Task: estimate the PBEsol result for orthorhombic LaInO3 (Pnma).
Answer: calculated electronic band gap 2.87 eV

Q: What does PBE give for Mg2Zn2S3Se (P3m1)?
A: The formation energy per atom is -1.05 eV atom⁻¹.

Q: What does AM05 give for cubic ReO3 (at 10 GPa) (remark: doubtful)?
A: The mean density of states in a window of roughly ±0.2 eV centred on EF is 0.208 states/eV per atom.

Q: What does PBEsol give for Ta3CN2 (Imm2) (+3% biaxial strain in the (001) plane)?
A: The lattice parameter along the a axis is 5.994 Å, the unit-cell parameter b is 9.278 Å, the cell parameter along the c axis is 5.150 Å, the crystallographic density Dx is 13.52 g/cm^3, the nearest-neighbor distance averaged over all atoms is 2.095 Å and the shortest C nearest-neighbour distance is 2.091 Å.

Task: estimate the r2SCAN result for the copper indium tungsten oxide CuInW2O8 (P2) (remark: doubtful).
Answer: conduction-band effective mass 2.07 m₀

Q: What does rSCAN give for Al3PAs2 (P3m1)?
A: The calculated minimum direct band gap is 2.701 eV.

Q: What does PBEsol give for the yttrium indium scandium nitride YInSc5N7 (Cm) (-2% biaxial strain in the (001) plane)?
A: The longest Y bond length in the first coordination shell is 2.369 Å and the lattice strain perpendicular to the (001) planes is 1.281 %.

Q: What does r2SCAN give for the tantalum tungsten titanium carbide Ta4WTi2C7 (Cm) (-2.4% biaxial strain in the (001) plane, other dimensions held)?
A: The nearest-neighbor distance averaged over all atoms is 2.136 Å, the shortest Ta nearest-neighbour distance is 2.128 Å and the longest Ta bond length in the first coordination shell is 2.220 Å.

Task: estimate the PBE+U result for the calcium titanium manganese oxide Ca2TiMnO6 (Fm-3m) (remark: not the ground state; doubtful).
Answer: conduction-band effective mass 0.42 m₀

Task: estimate the PBE result for PbTi2SnO6 (P4/mmm) (at 6 GPa).
Answer: lowest Γ-point phonon frequency excluding acoustic modes (imaginary reported as negative) -165.4 cm^-1

Q: What does MACE-MPA-0 (machine-learned potential) give for Li2CdPb intermetallic (Fm-3m)?
A: The lowest Γ-point phonon frequency excluding acoustic modes (imaginary reported as negative) is 62.41 cm^-1.

Q: What does PET-OMat-S (machine-learned potential) give for Ta (Fm-3m) (remark: doubtful: the cell is unstable against strain in DFT)?
A: The elastic stiffness coefficient c11 is 49.51 GPa, the elastic stiffness coefficient c12 is 213.1 GPa and the elastic stiffness coefficient c44 is 25.32 GPa.

Q: What does PBE give for IrAl3 intermetallic (C2/m)?
A: The mean density of states in a window of roughly ±0.2 eV centred on EF is 0.311 states/eV per atom.

Q: What does MACE-MPA-0+D3(BJ) (machine-learned potential) give for ordered Cd0.5Hg0.5Se (Cm)?
A: The polycrystalline shear modulus in the Voigt-Reuss-Hill approximation is 10.54 GPa, the Young's modulus E in the Hill approximation is 29.25 GPa, the νH is 0.388, the polycrystalline longitudinal sound velocity is 2.936 km s⁻¹, the polycrystalline shear wave velocity is 1.258 km s⁻¹ and the θD from the mean sound velocity is 137.2 K.

Task: estimate the PBEsol result for VMn (Pm-3m) (remark: without LO-TO splitting).
Answer: ω_max(Γ) 257 cm^-1

Task: estimate the PBE result for NiAs-type BaO (P6_3/mmc) (remark: without LO-TO splitting).
Answer: ω_max(Γ) 412 cm^-1
In the lab, BaO (Fm-3m) shows a highest zone-centre phonon of 146 cm⁻¹ (infrared TO mode).